Simulation summary

HSE06@PBE predicts that BPO4 (I222) has a calculated band gap of 7.97 eV.
HSE06@PBE predicts that Cd3ZnS4 (P3m1) ((0001) in-plane biaxial strain of +2.4%) has a calculated band gap of 2.38 eV.
PBE0 gives ZnTe (F-43m) a calculated band gap of 2.54 eV. Measurements on it find a band gap of 2.26 eV (298 K).
PBE predicts that RuCoSi4 (R-3m) has a density of states within about 0.2 eV of the Fermi level of 0.355 states/eV per atom.
r2SCAN predicts that wurtzite CdS has a volume of 25.4 Å³ per atom. Experiment gives CdS (P63mc) a volume of 25.12 Å³/atom (diffraction).
PBEsol gives GaInB2N4 (P4/mmm) a density of 6.018 g/cm³, a mean distance to the nearest neighbour of 1.827 Å, a lattice constant a of 2.968 Å, a lattice constant c of 8.213 Å and a mean distance from the B site to its 6 nearest neighbours of 2.093 Å.
PBEsol predicts that GaScO3 (R3m) (remark: without LO-TO splitting) has a highest zone-center phonon of 720 cm⁻¹.
GFN1-xTB (tight binding) gives In2PAs (P-4m2) (+0.75% strain applied along the [001] axis) (remark: without LO-TO splitting) a highest zone-center phonon of 325 cm⁻¹.
PBEsol predicts that HfC (P63mc) has a volume of 14.2 Å³ per atom.
r2SCAN+D3(BJ) gives In3Ga5Se6S2 (P3m1) ((0001) in-plane biaxial strain of -1%) an electron effective mass of 0.16 electron masses.
PBEsol gives SrFe2OS2 (Pmmn) a largest spin moment on one atom of 2.918 μB. Measurements on SrFe2OS2 (Pmmn) find an ordered moment of 3.31 μB (for Fe, 10 K, neutron powder diffraction).
PBEsol predicts that Sc4GaN5 (R-3m) (with the lattice vectors of Sc4InN5) has a hole mass (harmonic mean over directions) of 0.638 m_e.
PBEsol predicts that MgS (P63mc) has a formation energy of -1.42 eV per atom. In the lab, MgS (Fm-3m) shows a formation enthalpy of -346 kJ/mol (298.15 K).
PBEsol predicts that GeSi3O8 (Cmmm) ((001) in-plane biaxial strain of +0.8%) has a lowest optical phonon at the zone centre (negative if imaginary) of 204.0 cm⁻¹, a mean electronic relative permittivity of 3.682 and a long-wavelength refractive index (mean over directions) of 1.919.
PBEsol predicts that A7 Sb ((0001) in-plane biaxial strain of +1.2%) has a lattice constant a of 4.376 Å, a lattice constant c of 10.90 Å, a density of 6.710 g/cm³, a mean distance to the nearest neighbour of 2.947 Å, a shortest distance from Sb to its first shell of neighbours of 2.947 Å and a longest distance from Sb to its first shell of neighbours of 3.296 Å. Experimentally, unstrained Sb (alpha (grey), rhombohedral, R-3m) has a density of 6.68 g/cm³ (298 K). Experimentally, unstrained Sb (trigonal, hexagonal axes, R-3m) has a = 4.299, c = 11.25 Å.
PBEsol predicts that Cs4NaLiSb2Cl12 (I4/mmm) (-3% strain applied along the [001] axis) has a volume of 29.4 Å³ per atom.